| Crystal | Space group | Case | Functional | Result | measured |
|---|---|---|---|---|---|
| La2BiO2 | Cmcm, No. 63 | - | r²SCAN | calculated density 7.27 g/cc; ΔE vs. competing phases -105 meV per atom; atomisation energy per atom 6.09 eV atom⁻¹ | - |
| PbHg3Ti4O12 | Im-3 | (211) surface | r²SCAN | surface energy per unit area 0.89 J/m² | - |
| Cu2Ta4O11 | C2/c, No. 15 | - | r²SCAN | K_0 189 GPa | - |
| KLi2YP2 | P-3m1, No. 164 | - | HSE06 | electron Fermi-surface complexity factor calculated with the HSE06 hybrid functional 11.3; m_e* (HSE06, lightest direction) 0.59 m_0; m_e* (HSE06, heaviest direction) 2.73 m_0; smallest HSE06 direct gap between the first and second conduction bands near the band edge 1.27 eV; assured N_v*K* for electrons (HSE06) 11.3; assured conduction-band density of states effective mass at the HSE06 level 4.01 m_0 | - |
| Hf3Be2C4 | C2/c | (001) surface | r²SCAN | surface energy per unit area 2.00 J/m² | - |
| MnNiSn | Cmcm, No. 63 | (130) surface plane | r²SCAN | surface energy per unit area 1.22 J/m² | - |
| Tb2Fe3Al | P63/mmc | (11-22) surface | r²SCAN | surface energy per unit area 1.46 J/m² | - |
| titanium(IV) pyrophosphate | Pc, No. 7 | - | r²SCAN+rVV10 | K_0 60 GPa | TiP2O7 (Pa-3): bulk modulus 42 GPa (high-pressure synchrotron X-ray powder diffraction) |
| IrGaSi | Aea2, No. 41 | temperature: 900, bands: hse06, carriers: electrons, doping: 19 | strained cells' levels (r²SCAN, without spin-orbit coupling) | conduction-band deformation potential 4.0 eV | - |
| Sr4Re6O19 | I23, No. 197 | (211) surface plane | r²SCAN | surface energy per unit area 1.13 J/m² | - |
| ZrSn2Se4 | R-3m, No. 166 | (0001) surface plane | r²SCAN+rVV10 | surface energy per unit area 0.14 J/m² | - |
| TlCrSnS4 | Pm | - | r²SCAN+rVV10 | maximum local magnetic moment 2.75 μB; magnetisation μ_0M 0.00 T; ferromagnetic stabilization energy relative to the lowest competing magnetic order -20 meV per magnetic atom | - |
| ReRuSi2 | Fm-3m | - | PBEsol | calculated density 11.26 g/cc; D(E_F) 0.52 per eV per atom | - |
| KBaTiNbO6 | R3m, No. 160 | - | r²SCAN | static dielectric constant 42.1 | - |
| Hg2PtSnSe4 | I-4 | - | r²SCAN+rVV10 | E_form -0.11 eV atom⁻¹ | - |
| GaAlF6 | Imma | - | r²SCAN | calculated density 2.94 g/cc; ΔE vs. competing phases 20 meV per atom; atomisation energy per atom 4.83 eV atom⁻¹ | - |